Computed values

Experiment gives unstrained KLiTe (P4/nmm) a volume of 30.12 Å³/atom (diffraction). Calculations on KLiTe (P4/nmm) (biaxially strained by +3% in the (001) plane) with rev-vdW-DF2 yield a volume per atom of 30 Å³ per atom.

Calculations on AgInAu2Sn (P3m1) with PET-OMat-S (machine-learned potential) yield a volume per atom of 23 Å³ per atom.

Calculations on CsKH2F4 (I422) (+2.4% biaxial strain in the (001) plane) with PET-OMat-S+D3(BJ) (machine-learned potential) yield a volume per atom of 17 Å³ per atom.

In experiments on Ga0.6In0.4P (alloy, F-43m), the optical gap is 1.85 eV (approximate, 3.5-4 nm film made by ion implantation on GaP(111), optical absorption). Calculations on In2Ga3P5 (R3m) with r²SCAN+rVV10 yield a calculated bandgap of 1.2 eV.